{"compound": "Ca3Al2Si3O12", "space_group": "Ia-3d", "lab value": "longitudinal speed of sound = 9.29 km/s (grossular garnet, 300 K, isotropic average from elastic moduli), transverse speed of sound = 5.43 km/s (grossular (garnet)), Debye temperature = 816 K (single crystal, from elastic constants, mean sound speed from measured single-crystal elastic constants)", "method": "SCAN", "longitudinal sound speed [km/s]": 9.39, "shear-wave speed [km/s]": 5.49, "θ_D [K]": 832}
{"compound": "Pt", "space_group": "Fm-3m", "lab value": "longitudinal speed of sound = 3.96 km/s (298 K), transverse speed of sound = 1690 m/s, or 1.69 km/s (fcc), Debye temperature = 240 K (compiled low-temperature limit)", "method": "r2SCAN+rVV10", "longitudinal sound speed [km/s]": 4.10, "shear-wave speed [km/s]": 1.61, "θ_D [K]": 219}
{"compound": "haydeeite (Cu3MgO6H6Cl2)", "method": "DFT (PBE)", "longitudinal sound speed [km/s]": 4.78, "shear-wave speed [km/s]": 2.69, "θ_D [K]": 392}
{"compound": "In3La", "space_group": "Pm-3m", "lab value": "Debye temperature = 170 K (AuCu3 type, calorimetric, fit to heat capacity over 7-300 K)", "method": "optB86b-vdW", "longitudinal sound speed [km/s]": 3.54, "shear-wave speed [km/s]": 1.97, "θ_D [K]": 219}
{"compound": "monoclinic Cu2GeS3", "space_group": "Cc", "lab value": "longitudinal speed of sound = 5.66 km/s (298 K, ultrasonic), Debye temperature = 254 K (300 K)", "method": "RPBE", "longitudinal sound speed [km/s]": 5.00, "shear-wave speed [km/s]": 2.75, "θ_D [K]": 335}
{"compound": "Pb2Pd", "space_group": "I4/mcm", "lab value": "Debye temperature = 152 K (calorimetric, low-temperature specific heat)", "method": "MS2", "longitudinal sound speed [km/s]": 3.01, "shear-wave speed [km/s]": 1.37, "θ_D [K]": 161}
{"compound": "rock-salt RbF", "lab value": "longitudinal speed of sound = 3.42 km/s (rock salt, polycrystal), transverse speed of sound = 1.828 km/s (rock salt, 295 K, Hill average of single-crystal constants, ultrasonic pulse), Debye temperature = 215.1 K (rock salt, single crystal, 295 K, from elastic constants, Hill average of room-temperature elastic constants, ultrasonic pulse)", "method": "r2SCAN+rVV10", "longitudinal sound speed [km/s]": 3.63, "shear-wave speed [km/s]": 1.91, "θ_D [K]": 219}
{"compound": "corundum-type Ti2O3", "space_group": "R-3c", "lab value": "longitudinal speed of sound = 8.523 km/s (α-Al2O3 type, 300 K, Hill average of single-crystal constants, ultrasonic pulse), transverse speed of sound = 4.529 km/s (α-Al2O3 type, 300 K, Hill average of single-crystal constants, ultrasonic pulse), Debye temperature = 674 K (calorimetric, specific heat)", "method": "BLYP", "longitudinal sound speed [km/s]": 8.45, "shear-wave speed [km/s]": 4.41, "θ_D [K]": 664}
{"compound": "monoclinic GaTe", "lab value": "Debye temperature = 158 K (monoclinic)", "method": "rev-vdW-DF2", "longitudinal sound speed [km/s]": 2.82, "shear-wave speed [km/s]": 1.65, "θ_D [K]": 166}
{"compound": "NiLaC2", "space_group": "Amm2", "lab value": "Debye temperature = 445 K (orthorhombic Amm2, calorimetric, low-temperature specific heat)", "method": "DFT (PBE)", "longitudinal sound speed [km/s]": 5.99, "shear-wave speed [km/s]": 3.42, "θ_D [K]": 466}
{"compound": "monoclinic CsH2PO4", "space_group": "P21/m", "method": "vdW-DF3-opt2", "longitudinal sound speed [km/s]": 3.53, "shear-wave speed [km/s]": 1.87, "θ_D [K]": 246}
{"compound": "bcc K", "lab value": "longitudinal speed of sound = 2.47 km/s (293 K), transverse speed of sound = 1.12 km/s (cubic, 0 K), Debye temperature = 91 K (calorimetric, limit T to 0 K)", "method": "rev-vdW-DF2", "longitudinal sound speed [km/s]": 2.42, "shear-wave speed [km/s]": 1.12, "θ_D [K]": 83.5}
{"compound": "beta-pyrochlore Os2CsO6", "lab value": "Debye temperature = 232 K (β-pyrochlore)", "method": "RPBE", "longitudinal sound speed [km/s]": 5.67, "shear-wave speed [km/s]": 3.33, "θ_D [K]": 442}
{"compound": "Os2RbO6", "space_group": "Fd-3m", "lab value": "Debye temperature = 186 K (β-pyrochlore)", "method": "optB88-vdW", "longitudinal sound speed [km/s]": 5.87, "shear-wave speed [km/s]": 3.42, "θ_D [K]": 460}
{"compound": "YTe3", "space_group": "Cmcm", "lab value": "Debye temperature = 184 K (in the charge-density-wave state, from the low-temperature heat capacity, on a single crystal)", "method": "MS2", "longitudinal sound speed [km/s]": 3.15, "shear-wave speed [km/s]": 1.82, "θ_D [K]": 179}
{"compound": "1T-CrTe2", "space_group": "P-3m1", "method": "vdW-DF3-opt2", "longitudinal sound speed [km/s]": 3.20, "shear-wave speed [km/s]": 1.74, "θ_D [K]": 193}
{"compound": "Cu3Ba4Ge20", "space_group": "Pm-3n", "lab value": "Debye temperature = 283 K (clathrate, X-ray powder diffraction)", "method": "r2SCAN+rVV10", "longitudinal sound speed [km/s]": 4.33, "shear-wave speed [km/s]": 2.37, "θ_D [K]": 279}
{"compound": "Tl", "space_group": "P63/mmc", "lab value": "longitudinal speed of sound = 1630 m/s (293 K), transverse speed of sound = 0.48 km/s, Debye temperature = 96 K (hexagonal)", "method": "optB88-vdW", "longitudinal sound speed [km/s]": 1.87, "shear-wave speed [km/s]": 0.750, "θ_D [K]": 78.8}
{"compound": "antifluorite Mg2Ge", "lab value": "Debye temperature = 488 K (calorimetric, specific heat)", "method": "revPBE+D3", "longitudinal sound speed [km/s]": 6.14, "shear-wave speed [km/s]": 3.88, "θ_D [K]": 463}
{"compound": "Cr3Ir", "space_group": "Pm-3n", "lab value": "Debye temperature = 449 K (A15)", "method": "rev-vdW-DF2", "longitudinal sound speed [km/s]": 5.63, "shear-wave speed [km/s]": 3.02, "θ_D [K]": 431}
{"compound": "211 MAX phase AlNb2C", "lab value": "longitudinal speed of sound = 7.125 km/s (polycrystal, ultrasonic speeds of sound), transverse speed of sound = 4306 m/s (211 MAX phase), Debye temperature = 540 K (polycrystal, calorimetric, low-temperature heat capacity)", "method": "revPBE+D3", "longitudinal sound speed [km/s]": 7.41, "shear-wave speed [km/s]": 4.39, "θ_D [K]": 598}
{"compound": "YLiF4", "space_group": "I41/a", "method": "rVV10", "longitudinal sound speed [km/s]": 5.74, "shear-wave speed [km/s]": 2.92, "θ_D [K]": 421}
{"compound": "CsSCN", "space_group": "Pnma", "lab value": "Debye temperature = 132 K (from elastic constants, from room-temperature ultrasonic elastic constants)", "method": "SCAN", "longitudinal sound speed [km/s]": 2.65, "shear-wave speed [km/s]": 1.30, "θ_D [K]": 142}
{"compound": "CuInTe2", "space_group": "I-42d", "lab value": "longitudinal speed of sound = 3.516 km/s (polycrystal, 295 K, ultrasonic pulse-echo), transverse speed of sound = 1.85 km/s (at room temperature, by ultrasonic pulse-echo, on a polycrystal), Debye temperature = 191 K (chalcopyrite, calorimetric, 0 K value, low-temperature specific heat)", "method": "DFT (LDA)", "longitudinal sound speed [km/s]": 3.70, "shear-wave speed [km/s]": 1.89, "θ_D [K]": 204}
{"compound": "MAX-phase AlCr2C", "lab value": "longitudinal speed of sound = 7550 m/s (211 MAX phase), transverse speed of sound = 4770 m/s, or 4.77 km/s (211 MAX phase), Debye temperature = 648 K (211 MAX phase, calorimetric)", "method": "DFT (r2SCAN)", "longitudinal sound speed [km/s]": 8.10, "shear-wave speed [km/s]": 5.04, "θ_D [K]": 738}
{"compound": "L12 Rh3Ti", "lab value": "Debye temperature = 526 K (calorimetric)", "method": "r2SCAN+rVV10", "longitudinal sound speed [km/s]": 6.51, "shear-wave speed [km/s]": 3.67, "θ_D [K]": 502}
{"compound": "rock-salt TiN", "space_group": "Fm-3m", "lab value": "longitudinal speed of sound = 9.4 km/s (Brillouin scattering), transverse speed of sound = 5.72 km/s (Brillouin scattering), Debye temperature = 636 K (B1, calorimetric, computed per mole of metal atoms, not per mole of all atoms, low-temperature specific heat)", "method": "BLYP", "longitudinal sound speed [km/s]": 9.70, "shear-wave speed [km/s]": 5.77, "θ_D [K]": 885}
{"compound": "cubic CdF2", "lab value": "longitudinal speed of sound = 4.838 km/s (fluorite, 295 K, Hill average of single-crystal constants, ultrasonic pulse), transverse speed of sound = 2.274 km/s (fluorite, 295 K, Hill average of single-crystal constants, ultrasonic pulse), Debye temperature = 337 K (fluorite, from elastic constants)", "method": "DFT (LDA)", "longitudinal sound speed [km/s]": 5.10, "shear-wave speed [km/s]": 2.31, "θ_D [K]": 330}
{"compound": "MgCu2-type Zn2Zr", "lab value": "Debye temperature = 340 K (single crystal, calorimetric, T^3 term of the specific heat below 7 K)", "method": "DFT (PBE)", "longitudinal sound speed [km/s]": 5.07, "shear-wave speed [km/s]": 2.91, "θ_D [K]": 375}
{"compound": "rock-salt VO", "space_group": "Fm-3m", "lab value": "Debye temperature = 614 K", "method": "PBE+U", "longitudinal sound speed [km/s]": 7.28, "shear-wave speed [km/s]": 4.17, "θ_D [K]": 618}
{"compound": "bcc Na", "lab value": "longitudinal speed of sound = 3310 m/s, or 3.31 km/s (293 K), transverse speed of sound = 1620 m/s (at 12 MHz), Debye temperature = 158 K (low-temperature value)", "method": "vdW-DF2", "longitudinal sound speed [km/s]": 3.30, "shear-wave speed [km/s]": 1.57, "θ_D [K]": 146}
{"compound": "orthopyroxene-type MnGeO3", "lab value": "Debye temperature = 230 K (orthopyroxene (enstatite type), calorimetric, from heat capacity between 15.6 and 29 K); MnGeO3 (ilmenite structure, R-3): longitudinal speed of sound = 6.96 km/s (polycrystal), transverse speed of sound = 3.61 km/s (polycrystal)", "method": "revPBE+D3", "remark": "D3 may have made this false", "longitudinal sound speed [km/s]": 5.55, "shear-wave speed [km/s]": 2.85, "θ_D [K]": 411}